Simulation summary

Crystal & Symmetry & Case & Functional & Remark & Calculated band gap [eV] & experimental value \\
\hline
orthorhombic platinum monogermanide & - & biaxially strained by -1.5% in the (100) plane & vdW-DF2 & - & 0.00 & unstrained PtGe (Pnma): band gap 0 eV (a metal, no gap) \\
trigonal Hf$_2$TiS$_2$Se$_4$ & P3m1 & biaxially strained by -1.5% in the (0001) plane & r²SCAN+rVV10 & - & 0.00 & - \\
cubic Cu$_3$AsS$_4$ & P-43m & biaxially strained by +1.6% in the (001) plane & rMS-RPBEl & - & 0.00 & unstrained Cu3AsS4 (phase not stated): band gap 1.24 eV (298 K) \\
tetragonal Ca$_8$AgPd$_3$ & P422 & - & HSE06 & - & 0.00 & - \\
orthorhombic InAl$_2$Sb$_3$ & Imm2 & - & PBE0 & - & 2.13 & - \\
cubic CaMgZnAl & F-43m & under 6 GPa pressure & LAK & - & 0.00 & - \\
orthorhombic SrMg$_2$O$_3$ & Immm & - & LMBJ & - & 5.57 & - \\
monoclinic K$_4$HCl$_2$Br & P2/m & - & vdW-DF3-opt2 & - & 3.60 & - \\
NbMoS4 & Pm & - & HSE06+D3(BJ) & - & 0.00 & - \\
tetragonal MgHgPb$_2$P$_4$ & I-4 & - & PBEsol & - & 0.00 & - \\
rhombohedral Tl$_2$Ga$_2$AlAs$_5$ & R3m & in the Tl$_2$Ga$_2$AlSb$_5$ lattice & HSE06 & - & 0.00 & - \\
Mg3Zr2TiN6 & C2/m & - & HSE06 & - & 1.78 & - \\
orthorhombic gallium sesquiselenide & Pnma & in the Sb$_2$Se$_3$ lattice & PBE0 & - & 2.00 & unstrained Ga2Se3 (phase not stated): band gap 1.98 eV \\
rhombohedral Li$_2$HfWO$_6$ & R-3 & - & HSE06 & - & 4.34 & - \\
cubic CoMo & Pm-3m & - & r2SCAN & not the ground state & 0.00 & - \\
MgCdGe2P3As & P1 & - & HISS & - & 2.32 & - \\
tetragonal ordered MgTe$_{0.5}$Se$_{0.5}$ & P-4m2 & - & PBEsol & - & 1.88 & - \\
monoclinic Ru$_2$Ni$_3$ & C2/m & - & PBEsol+DMFT & - & 0.00 & - \\
tetragonal hafnium(IV) oxide & - & biaxially strained by -1.2% in the (001) plane & HSE06 & - & 6.41 & unstrained HfO2 (monoclinic, P21/c): band gap 5.7 eV \\
TaPt5 & C2/m & -3% biaxial strain in the (001) plane & HSE06 & - & 0.00 & - \\
AgAuGe2Se2S4 & Cm & - & PBEsol & - & 0.00 & - \\
tetragonal PdAuAgIn & I-4m2 & - & LDA (VWN) & - & 0.00 & - \\
rhombohedral CaCe$_2$ZrO$_6$ & R-3 & - & HSE06 & doubtful & 3.25 & - \\
Al2SSeTe & Cm & - & HSE06 & - & 2.14 & - \\